DFT results

Within PET-MAD-S 1.6 (machine-learned potential), cubic Ti₃AlGe (titanium aluminum germanide) (Pm-3m) is found to have a cell volume per atom of 20 Å³/atom.
wurtzite zinc sulfide (+1% [0001] uniaxial strain) was studied in PET-OMat-S (machine-learned potential), where its cell volume per atom equals 20 Å³/atom. In experiments on unstrained ZnS (P63mc), the volume is 19.81 Å³/atom (diffraction).